First-principles data

- C6H11Cl3O2 (space group P2_1/c), at 1 GPa: DD-RSH-CAM theoretical lowest direct bandgap 9.915 eV
- GeP4S7 (space group P-3m1): hybrid DFT (HSE06) theoretical lowest direct bandgap 0.534 eV
- AgCu2LiSe4Zr (space group P-42m), +1.5% shear strain between [001] and [100]: hybrid DFT (HSE06) theoretical lowest direct bandgap 2.702 eV, E(ε) − E(0) 0.268 meV per atom, shear component of the stress tensor 0.240 GPa
- Ca3Ge2O14Sc3Ta (space group P321): DFT (r2SCAN) theoretical lowest direct bandgap 4.802 eV
- lithium zinc gallium sulfide LiZn2GaS4 (space group I-42m): B1WC theoretical lowest direct bandgap 3.542 eV
- Ge5Pb3Se2Te6 (space group Cm), -0.5% uniaxial strain along [100]: hybrid DFT (HSE06) theoretical lowest direct bandgap 0.783 eV
- ClFH4Na6 (space group C2/m): evGW0@r²SCAN theoretical lowest direct bandgap 7.101 eV
- AgAuGeO2 (space group C2/c): B1WC theoretical lowest direct bandgap 1.794 eV
- zinc titanium fluoride ZnTiF6 (space group Fm-3m), at 8 GPa: vdW-DF2 theoretical lowest direct bandgap 4.052 eV
- AgScSe4Si (space group I-4): hybrid DFT (HSE06) theoretical lowest direct bandgap 2.715 eV, harmonic mean of the directional hole effective masses 1.645 m_0
- CdPb4S3Se2 (space group R3m): DFT-PBEsol theoretical lowest direct bandgap 0.355 eV
- SnS2 (space group R-3m), on the lattice of SnSe2: HSE06+D3(BJ) theoretical lowest direct bandgap 2.307 eV; vs expt.: unstrained SnS2 (P-3m1): smallest direct gap = 2.88 eV (optical measurement)
- γ-Ca2O4Si (space group Pnma): DFT-PBEsol theoretical lowest direct bandgap 4.361 eV
- C7H6ClNO4S (space group P-1), -1.5% uniaxial strain along [001]: HSE12 (remark: doubtful: the cell may not be fully relaxed) theoretical lowest direct bandgap 3.984 eV
- ordered Cs0.25Rb0.25K0.5SrBi (space group I4mm), +1.6% biaxial strain in the (001) plane, other dimensions held: hybrid DFT (HSE06) theoretical lowest direct bandgap 1.216 eV, harmonic mean of the directional hole effective masses 0.852 m_0, median photon energy of the optical transitions 3.358 eV
- C2H8MgN2O4Te2 (space group P2_1/c), at 8 GPa: optB86b-vdW theoretical lowest direct bandgap 2.369 eV
- AtIBr2 (space group Cmc21), at 4 GPa: rev-vdW-DF2 theoretical lowest direct bandgap 0.662 eV
- indium zirconium chloride In2ZrCl6 (space group R-3), on the lattice of In2ZrBr6: hybrid DFT (HSE06) theoretical lowest direct bandgap 3.833 eV
- silver zinc niobium oxide AgZnNbO4 (space group I-4), +0.75% biaxial strain in the (001) plane: hybrid DFT (HSE06) theoretical lowest direct bandgap 4.400 eV, E(ε) − E(0) 0.131 meV per atom, average of the two in-plane principal stresses (tension taken as positive) 0.272 GPa
- Ti2Sn3S2Se8 (space group P3m1): r²SCAN+D3(BJ) theoretical lowest direct bandgap 0.332 eV
- Al4CO4 (space group Cmc21), +0.5% uniaxial strain along [001]: DFT (LDA) theoretical lowest direct bandgap 3.889 eV
- diamond (C): hybrid DFT (HSE06) theoretical lowest direct bandgap 7.047 eV, ΔE (vs. C2/m phase) -224.2 meV per atom; vs expt.: smallest direct gap = 7.3 eV (diamond, 298 K)
- Sr2PbB3P3O15 (space group C2), +3% uniaxial strain along [100], other dimensions held: hybrid DFT (HSE06) theoretical lowest direct bandgap 6.750 eV
- baddeleyite-type FOSc, +1% biaxial strain in the (001) plane: DFT-PBEsol theoretical lowest direct bandgap 4.603 eV